Crystal  Symmetry  System  Theory  Remark  Result  measured
Cu1 Ge2 Mg2 Ni1  -  slab cut parallel to the (010) plane, ~12 Å slab cut parallel to the {001} planes of the tetragonal parent structure  HSEsol  -  work function 3.79 eV  -
hexagonal Au5 Ba1  P6/mmm  (10-10) face, film thickness 12.0 Å  rev-vdW-DF2  doubtful  density of states within about 0.2 eV of the Fermi level 0.393 states/eV per atom  -
orthorhombic Au1 Pt3  Pmmm  neutral platinum vacancy (next to 4 Au and 8 Pt), supercell size: 32 atoms  DFT (r2SCAN)  -  mean outward shift of the defect site's first shell of neighbours -0.054 Å; largest shift of a host atom 0.102 Å  -
orthorhombic Ca3 Sn5  Cmcm  -  DFT (PBEsol)  -  transverse speed of sound in a polycrystal 1.932 km/s; elastic Debye temperature 213.4 K  -
cubic Au4 Ge1 Sb3  Pm-3m  substitutional indium impurity at the gold site (next to 6 Sb), substitution level 1/16  DFT (PBEsol)  -  density of states within about 0.4 eV of the Fermi level 0.422 states/eV per atom  -
SrCa3Zn8  P3m1  neutral Zn vacancy (site 1 of 4), 36-atom cell  DFT (LDA)  -  density of states within about 0.4 eV of the Fermi level 0.505 states/eV per atom  -
monoclinic Li2 Mg1 Se4 Sn1  Pc  -  PBE0  -  calculated band gap 3.56 eV  Li2 Mg1 Se4 Sn1 (orthorhombic diamond-like, Pmn21): band gap 2.62 eV (powder, 300 K, UV-vis-NIR diffuse reflectance)
CaW2B6  Immm  -  vdW-DF3-opt2  -  density of states within about 0.4 eV of the Fermi level 0.279 states/eV per atom  -
wurtzite InN  P63mc  -  mBEEF  -  calculated gap between filled and empty levels 0.088 eV  -
trigonal Al1 Ga3 P1 Sb3  P3m1  (11-20) face, film thickness 4.2 Å  DFT (LDA)  -  electron affinity 3.83 eV  -
monoclinic bismuth selenoiodide (BiSeI)  P21/m  substitutional bromine impurity at the iodine site, substitution level 1/8  r²SCAN+D3(BJ)  -  lattice constant a 6.763 Å; lattice constant b 4.213 Å; lattice constant c 7.504 Å; mean distance from the doped site to its 3 nearest neighbours 3.115 Å; change in volume per atom -1.252 %  -
orthorhombic Al1 Fe6 Ga3 Re6  Fmm2  -  optPBE-vdW  -  magnetic moment 0.77 μB per atom  -
trigonal C2 Nb3 P2 Ti1  P3m1  substitutional sulfur impurity at the phosphorus site (next to 3 Nb and 3 Ti), substitution level 1/8  DFT (PBEsol)  -  substitution energy -0.53 eV  -
W5Mo3  P4/mmm  (110) surface, 6.7 Å film  r²SCAN+SOC  doubtful  density of states within about 0.2 eV of the Fermi level 0.836 states/eV per atom  -
monoclinic Al8 La1 Mn4  C2/m  substitutional lead impurity at the aluminum site (10-fold site), substitution level 1/16  hybrid DFT (HSE06)  not the ground state  substitution energy 1.21 eV  -
GeBi2S4  R-3m  sheet, 1 layer  HLE17  -  electron affinity 6.12 eV  -